At the DFT (r2SCAN) level, a Ge atom occupying a Ga lattice site (3-fold site) in tetragonal iron trigallide (FeGa3) (space group P42/mnm, No. 136) (8.33% Ge doping) shows a net magnetic moment of the simulation cell (spin only) of 1 μB and a largest single-site spin moment (m_max) of 0.609 μB.
At the DFT-LDA level, a (11-20)-oriented magnesium metasilicate ilmenite surface (4.7 Å thin film) shows a valence band maximum below the vacuum level of 6.9 eV.
At the DFT (PBEsol) level, a (10-10)-oriented stage-1 LiC6 surface (7.5 Å thin film) shows an average nearest-neighbor distance of 1.487 Å, a slab thickness d between the centres of the outermost atoms of 6.109 Å and a minimum nearest-neighbour distance of 1.292 Å.
At the r2SCAN+D3(BJ)-ATM level, an Al atom occupying a Ge lattice site in monoclinic ordered TaWGe0.5Si3.5 (space group Cm, No. 8) (1 out of 4) shows a density of states N(E) averaged over approximately EF ± 0.4 eV of 0.227 states/eV per atom.
According to MACE-MPA-0 (machine-learned potential), a neutral H interstitial in WAl12 (space group Im-3) (26-atom cell, Al-rich) has a defect formation enthalpy ΔHf of 0.2 eV.
At the DFT (PBEsol) level, a (11-20)-oriented rhombohedral ordered Mg0.2Hg0.2Zn0.6S surface (space group R3m, No. 160) (5.8 Å thin film) shows a calculated energy band gap of 2.0 eV.
According to DFT (PBE), the (11-20) surface of In2PSb (space group R3m) (6.7 Å film) has a conduction band minimum below the vacuum level of 4.4 eV.
At the PBE+D3(BJ) level, a sheet of monoclinic S1 Se3 Sn1 Ti1 (space group Pm, No. 6) (2-layer slab) shows an average nearest-neighbor distance of 2.540 Å, a thickness between the outermost atoms of 9.138 Å and an average layer-to-layer distance of 5.973 Å.
At the LAK level, a neutral O interstitial in Al2NP (space group P3m1) (under -2% of biaxial strain in the (0001) plane (on the ordered crystal's own axes), 36-atom cell, from the pure elements) (remark: doubtful: it includes the strain energy of another functional's geometry) shows a defect formation enthalpy ΔHf of -2.1 eV.
According to CHGNet 0.3.0 (machine-learned potential), the (110) surface of L10 MnGa (space group P4/mmm) (7.7 Å film) has a surface energy σ of 0.8 J m-2.
At the SevenNet-l3i5 (machine-learned potential) level, cubic Ag1 Cs1 F6 Ti1 Tl1 (space group F-43m, No. 216) shows a largest normal-mode wavenumber at the simulation cell's Brillouin-zone center of 550.0 cm-1.
At the PET-OMAD-S (machine-learned potential) level, a (11-20)-oriented trigonal ordered Sc0.5Ga0.5N surface (space group P3m1, No. 156) (10.1 Å thin film) shows a surface energy σ of 1.4 J m-2.
According to SevenNet-0 (machine-learned potential), a Ga atom occupying a Si lattice site in monoclinic ordered Sn0.5Si0.5SSe (space group C2, No. 5) (biaxial ε∥ = +3% on (001) ≡ {110}_tet, doping level 1/5) has a substitution energy of 0.5 eV.
At the PET-OMAD-S+D3(BJ) (machine-learned potential) level, a sheet of monoclinic ordered W0.5Mo0.5SSe (space group Cm, No. 8) (2-layer slab) shows an energy of cleavage of 0.9 J m-2.
At the DFT (PBEsol) level, Sb substituting for Re in CsGaRe2O6 (space group P4/mmm) (1 in 6) (remark: doubtful) shows a substitution energy of 0.1 eV.
At the revPBE+D3(BJ) level, a (11-20)-oriented trigonal Ag1 Al1 Cu1 surface (space group P3m1, No. 156) (7.0 Å thin film) shows an E_vac − EF of 4.2 eV.
At the DFT (PBE) level, a neutral native N interstitial in B1 scandium nitride (32 atoms per supercell) (remark: doubtful) shows a density of states N(E) averaged over approximately EF ± 0.4 eV of 0.140 states/eV per atom.
According to DFT (PBEsol), a neutral Be-on-Hf antisite in hexagonal Be5 Hf1 (space group P6/mmm, No. 191) (54 atoms per supercell) has a density of states N(E) averaged over approximately EF ± 0.4 eV of 0.253 states/eV per atom.
According to DFT (PBEsol), a (0 0 1)-oriented orthorhombic Pb3 S1 Se2 surface (space group Immm, No. 71) (19.2 Å thin film) has a valence band maximum below the vacuum level of 4.5 eV.
At the DFT (PBE) level, a (1 1 0)-oriented tetragonal C1 Hf1 N1 Zr1 surface (space group P4/mmm, No. 123) (4.6 Å thin film) shows an E_vac − EF of 2.3 eV.
At the DFT (PBEsol) level, a neutral Cu interstitial in Ga2AlAs3 (space group I-4m2) (under +1% of biaxial strain in the (001) plane, 30-atom cell, from the pure elements) (remark: doubtful: it includes the strain energy of another functional's geometry) shows a defect formation enthalpy ΔHf of 1.5 eV.
At the PBE+D3(BJ) level, a neutral S-on-Te antisite (site 3 of 4) in BiSb3S2Te4 (space group Cm) (30-atom cell) shows a mean outward relaxation of the nearest neighbours around the defect of -0.103 Å and a max. displacement of host atoms of 0.188 Å.
According to rev-vdW-DF2, a neutral Te vacancy in PdTe2 (space group Pa-3) (24-atom cell, Te-rich) (remark: doubtful) has a defect formation enthalpy ΔHf of 1.7 eV.
Experimentally, GeS (Pnma) has a smallest direct gap of 1.6 eV (single crystal, room-temperature absorption). According to rVV10, orthorhombic germanium monosulfide has a calculated lowest direct band-gap energy E_dir of 1.341 eV.
At the DFT (PBE) level, a neutral Nb vacancy (3-fold site) in NaLiNb2O6 (space group R3) (40-atom cell) shows a calculated largest spacing between adjacent energy levels near the Fermi level of 2.510 eV and a calculated highest occupied to lowest unoccupied eigenvalue gap of 0.605 eV.
At the DFT-LDA level, the (010) surface of AuCu3Sn4 (space group C2/m) (4.3 Å film) shows an E_vac − EF of 4.6 eV.
According to DFT (r2SCAN), cubic ordered Ba0.25Sr0.75ZrO3 (space group Im-3m, No. 229) has a calculated energy band gap of 3.8 eV.
At the hybrid DFT (HSE06) level, trigonal Cd3 S1 Se1 Te1 (space group P3m1, No. 156) shows a calculated energy band gap of 0.8 eV.
At the DFT (r2SCAN) level, a (11-20)-oriented rhombohedral La1 Na1 O1 Se1 surface (space group R3m, No. 160) (8.0 Å thin film) (remark: doubtful: it includes the strain energy of another functional's geometry) shows a surface energy σ of 0.5 J m-2.
At the PBE+D3(BJ) level, a sheet of orthorhombic Mo1 Nb1 Se4 (space group Pmmn, No. 59) (2-layer slab) shows an average nearest-neighbor distance of 2.547 Å, a thickness between the outermost atoms of 9.709 Å and an average layer-to-layer distance of 6.288 Å.
At the SevenNet-0 (machine-learned potential) level, orthorhombic ordered Ba0.5Sr0.5Zr0.5Ti0.5O3 (space group Pmmm, No. 47) shows a volume of 14 A^3/atom.
According to DFT (PBE), the (110) surface of Fe3Si (space group Fm-3m) (7.9 Å film) (remark: doubtful: it includes the strain energy of another functional's geometry) has a surface energy σ of 2.2 J m-2.